First-principles data

Formula, Symmetry, System, Theory, Remark, Refractive index, Birefringence, measured
magnesite (MgCO3), -, -, DFT-PBE, "of the electrons alone, at long wavelengths", 1.66, 0.194, "refractive index 1.65 (magnesite, orientation-averaged, visible, relative to air), size of the birefringence 0.191 (magnesite, at 589 nm, uniaxial negative)"
tetragonal spinel LiZnNbO4, -, -, r2SCAN0, "of the electrons alone, at long wavelengths", 1.94, 0.0299, -
BaSm2ZnO5, Pnma, -, B3LYP, "of the electrons alone, at long wavelengths", 2.01, 0.0244, -
rock-salt MgO, -, -, HSEsol, "of the electrons alone, at long wavelengths", 1.72, 0.000, "refractive index 1.736 (fcc, at 589 nm)"
KI, Fm-3m, -, HSE06+D3, "of the electrons alone, at long wavelengths", 1.68, 0.000, "refractive index 1.667 (cubic, at 589 nm)"
BGO (Bi4Ge3O12), -, -, r2SCAN0, "of the electrons alone, at long wavelengths", 1.93, 0.000, "refractive index 2.1 (single crystal, at 480 nm)"
zincospiroffite (Zn2Te3O8), -, -, DFT-r2SCAN, "of the electrons alone, at long wavelengths", 2.01, 0.252, -
orthorhombic perovskite SmScO3, -, -, BLYP, "of the electrons alone, at long wavelengths", 2.18, 0.0617, "SmScO3 (Pnma): refractive index 2.07 (film, ellipsometry at 400 nm)"
BaTe4O9, C2/c, -, DFT-PBE, "of the electrons alone, at long wavelengths", 2.08, 0.223, -
aragonite CaCO3, Pnma, at the r2SCAN geometry, "r2SCAN with independent particles and HSE06's gap, at long wavelengths", -, 1.67, 0.175, "refractive index 1.633 (aragonite, single crystal, at 589 nm, mean of principal indices), size of the birefringence 0.15 (aragonite, single crystal, at 589 nm)"
Sr2YTaO6, P2_1/c, -, r2SCAN0, "of the electrons alone, at long wavelengths", 1.92, 0.00824, -
bixbyite In2O3, Ia-3, -, HSE06+D3, "of the electrons alone, at long wavelengths", 1.99, 0.000, "refractive index 2.043 (single crystal, at 800 nm)"
Bi12GeO20, I23, -, PBE+D3, "of the electrons alone, at long wavelengths", 2.52, 0.000, "refractive index 2.548 (single crystal, at 632.8 nm)"
Cr2O3, R-3c, -, PBE0, "of the electrons alone, at long wavelengths", 2.28, 0.0392, "refractive index 2.5 (at 589.3 nm, 293 K)"
rock-salt NaBr, -, structure relaxed with r2SCAN+D4, DFT-r2SCAN, "of the electrons alone, at long wavelengths", 1.65, 0.000, "refractive index 1.641 (NaCl type, at 589 nm, 291 K)"
tetragonal SrMoO4, -, -, revPBE, "of the electrons alone, at long wavelengths", 1.85, 0.00340, "refractive index 1.94 (scheelite, single crystal)"
zircon-type ZrSiO4, -, -, HSE06+D3, "of the electrons alone, at long wavelengths", 1.92, 0.0515, "refractive index 1.923 (zircon, white light), size of the birefringence 0.055 (zircon, at 589 nm)"
BaY2ZnO5, Pnma, -, DFT (LDA), "of the electrons alone, at long wavelengths", 2.15, 0.0238, -
KTP-type TlTiO(PO4), -, structure relaxed with r2SCAN+D4, DFT-r2SCAN, "of the electrons alone, at long wavelengths", 2.05, 0.0743, -
hexagonal CdS, -, structure relaxed with r2SCAN+D4, DFT-r2SCAN, "of the electrons alone, at long wavelengths", 2.32, 0.0143, "refractive index 2.529 (wurtzite), size of the birefringence 0.023 (hexagonal, at 589 nm)"
cubic BP, -, -, r2SCAN+D3, "of the electrons alone, at long wavelengths", 2.96, 0.000, "refractive index 3.3 (at 496 nm, 298 K, Brewster angle)"
tetragonal KN3, -, at the r2SCAN geometry, "r2SCAN with independent particles and HSE06's gap, at 589 nm", -, 1.77, 0.457, "size of the birefringence 0.14 (at 589 nm, approximate value)"
Bi4O3(BO3)2, P2_1/c, -, HSEsol, "of the electrons alone, at long wavelengths", 2.19, 0.0388, -
fluorite-type SrCl2, -, -, DFT (LDA), "of the electrons alone, at long wavelengths", 1.77, 0.000, refractive index 1.6
Na2W2O7, Cmce, -, DFT-PBEsol, "of the electrons alone, at long wavelengths", 1.81, 0.229, -
Li3BO3, P21/c, -, r2SCANh, "of the electrons alone, at long wavelengths", 1.58, 0.0648, -
YInO3, P63cm, on the r2SCAN+D4 structure, DFT-r2SCAN, "of the electrons alone, at long wavelengths", 2.01, 0.0274, -
fluorite-type PbF2, -, -, BLYP, "of the electrons alone, at long wavelengths", 1.79, 0.000, "refractive index 1.767 (CaF2 type, at 589 nm)"
rock-salt CsF, -, at the r2SCAN geometry, "r2SCAN with spin-orbit coupling, by independent particles and with the shift to HSE06's gap, at long wavelengths", -, 1.52, 0.000, "refractive index 1.469 (long-wavelength limit, n infinity; sixfold-coordinated structure)"
rutile ZnF2, P42/mnm, on the r2SCAN structure, "r2SCAN with independent particles and r2SCAN's gap, at long wavelengths", -, 1.55, 0.0272, "refractive index 1.497 (rutile, single crystal)"
8H hexagonal perovskite LiBa4Ta3O12, -, -, HSE06+D3, "of the electrons alone, at long wavelengths", 2.04, 0.0548, -
B1 LiCl, -, at the r2SCAN geometry, "r2SCAN with independent particles and HSE06's gap, at 589 nm", -, 1.73, 0.000, "refractive index 1.662 (at 589 nm, 298 K)"